Simulation summary

With PBEsol, we obtain for MnRu2In3 (space group P4/mmm) a B0 of 145 GPa.
Calculations on InPbSb (space group P63mc) with MACE-MPA-0 (machine-learned potential) yield a softest optical mode frequency at q = 0 (negative if unstable) of 28.34 cm^-1.
With PET-OMat-S (machine-learned potential), we obtain for W2Mo2Ni (space group P1) (under biaxial strain of -0.75% in the (001) plane) a mean atomic volume of 15.1 Å³/atom.
Calculations on Ge2SeTe (space group P4/mmm) with PBEsol yield a softest optical mode frequency at q = 0 (negative if unstable) of -101.0 cm^-1.
With PBEsol+U, we obtain for cesium manganese bromide (space group P6_3/mmc) (under biaxial strain of -1% in the (0001) plane) (remark: not the ground state) a max. atomic spin moment ms of 4.637 μB, an energy relative to the unstrained structure of 0.733 meV/atom and a mean in-plane stress σ∥ (positive = tensile) of -0.375 GPa. Measurements on unstrained CsMnBr3 (P63/mmc) find an ordered moment of 3.3 μB (for Mn, neutron diffraction).
Calculations on RbLi3Ta4O12 (space group Im-3) with r2SCAN yield a formation energy per atom of -2.90 eV/atom.
With r2SCAN, we obtain for SrBiCuS2Se (space group Cmcm) (with the lattice vectors of SrYCuS2Se) a mean nearest-neighbour distance of 2.567 Å and a ⟨dNN⟩ (Bi site, 6-fold coordination) of 2.829 Å.
Calculations on Sr2Rh4NiP3 (space group P-4m2) with PBEsol yield a net spin moment of 0.04 Bohr magnetons per atom.
Calculations on BaSrTaNbO6 (space group F-43m) with rSCAN (remark: doubtful: it includes the strain energy of another functional's geometry) yield a formation energy per atom of -3.17 eV/atom.
Calculations on V3Se2Te4 (space group P3m1) (FM) with r2SCAN yield a net spin moment of 0.34 Bohr magnetons per atom.
With WC, we obtain for Pd2AuIn (space group P4/mmm) a stiffness matrix element C13 of 143.9 GPa, a stiffness matrix element C33 of 214.6 GPa, a stiffness matrix element C44 of 86.96 GPa, a Voigt-Reuss-Hill Poisson ratio ν_VRH of 0.338, a polycrystalline P-wave velocity of 4.303 km s⁻¹ and a shear sound speed (polycrystalline) of 2.131 km s⁻¹.
With HSE06, we obtain for SnGeO4 (space group Cmmm) a computed energy gap of 2.93 eV.
Calculations on Sr2ScAgO6 (space group Fm-3m) with DD-r2SCANH yield a computed energy gap of 1.59 eV.
With TM, we obtain for W2Ir6SiGe3 (space group I4mm) a computed energy gap of 0.00 eV.
With PBEsol, we obtain for LuInSe2 (space group R-3m) a mass density of 7.098 g cm⁻³, a mean nearest-neighbour distance of 2.895 Å, an a-axis lattice constant of 3.982 Å, a lattice constant c of 22.88 Å and a ⟨dNN⟩ (Lu site, 6-fold coordination) of 2.793 Å.
With r2SCAN, we obtain for ZrNiGe2 (space group P4/nmm) a mean atomic volume of 16.1 Å³/atom.
Calculations on GeTiSe3 (space group R-3) (under an applied pressure of 4.5 GPa) with LDA yield an electronic DOS in a window of about ±0.2 eV centered on the Fermi energy of 0.531 states/eV per atom and a max. atomic spin moment ms of 0.000 μB.
Calculations on RbBrCl2 (space group R-3m) (+1% biaxial strain in the (0001) plane) with r2SCAN yield a mean atomic volume of 31.1 Å³/atom.
Calculations on Mg3Y2CuAu (space group C2) (Amm2 order) with r2SCAN yield an electronic DOS in a window of about ±0.4 eV centered on the Fermi energy of 0.593 states/eV per atom.
Calculations on InNiF6 (space group R-3) (FM) with PBEsol yield a net spin moment of 0.12 Bohr magnetons per atom.
Calculations on cubic perovskite strontium stannate ((111)-plane biaxial strain: +3%, cell clamped out of plane) with HSE03 yield a computed energy gap of 2.04 eV. Experimentally, unstrained SrSnO3 (perovskite, Pnma) has an optical gap of 4.06 eV.
Calculations on SrMg2AgSi (space group I4mm) with PBEsol yield an electronic DOS in a window of about ±0.2 eV centered on the Fermi energy of 0.406 states/eV per atom.
With r2SCAN+D3(BJ), we obtain for C20H14N2S6 (space group P2_1/c) (under an applied pressure of 4.5 GPa) a softest optical mode frequency at q = 0 (negative if unstable) of 45.59 cm^-1.
With MEAM (force field), we obtain for Cr3Fe5 (space group Cmmm) (+1% biaxial strain in the (001) plane) a mean atomic volume of 11.9 Å³/atom.